Computed values

formula; space group; case; method; remark; result; lab value
hexagonal Ta3Pt3Ge2Si; P-6; on the lattice of Ta3Co3Ge2Si; PBE; -; N(EF) 0.659 states/eV per atom; -
orthorhombic TiSiO4; Pmc21; -; SCAN; doubtful; CBM effective mass 2.30 m₀; -
monoclinic CO2; C2/c; -; PBEsol; -; V/N 7.7 Å^3/atom; CO2 (Pa-3): volume = 14.82 Å³/atom (150 K, diffraction)
trigonal KAlMo2O8; P-3m1; +1.2% biaxial strain in the (0001) plane; PET-OMat-S (machine-learned potential); -; V/N 16.9 Å^3/atom; -
hexagonal TaWMo2P4; P-6m2; -; PBE; -; E_form -0.08 eV per atom; -
tetragonal Co2NiSi6; I4/mmm; +2% uniaxial strain along [110]; GFN1-xTB (tight binding); -; "total energy per atom referenced to zero strain 0.456 meV atom⁻¹; σ (uniaxial, tension positive) 0.741 GPa"; -
orthorhombic YHf2Zr; Pmm2; -; SevenNet-0 (machine-learned potential); -; "Hill shear modulus 10.09 GPa; E_VRH 29.05 GPa; Poisson's ratio (Hill) 0.440; longitudinal sound speed in the polycrystalline material 3.222 km/s; speed of sound (shear waves, polycrystal) 1.056 km/s; Debye temperature (elastic) 122.9 K"; -
orthorhombic MoTi3Si2Ge2; Pmm2; -; PBEsol; -; near-Fermi-level density of states (DOS, window half-width ≈ 0.2 eV) 0.513 states/eV per atom; -
monoclinic In6Se7; P21/m; -; PBEsol; -; V/N 25.3 Å^3/atom; In6Se7 (P21): volume = 25.55 Å³/atom (diffraction)
trigonal NbSi3C4; P3m1; -; GFN1-xTB (tight binding); -; V/N 11.9 Å^3/atom; -
Ag; Fm-3m; -; PBEsol; doubtful; V/N 16.6 Å^3/atom; volume = 17.06 Å³/atom (diffraction)
rhombohedral ZnBi2SnO6; R3; -; PBEsol; -; calculated E_gap 3.02 eV; -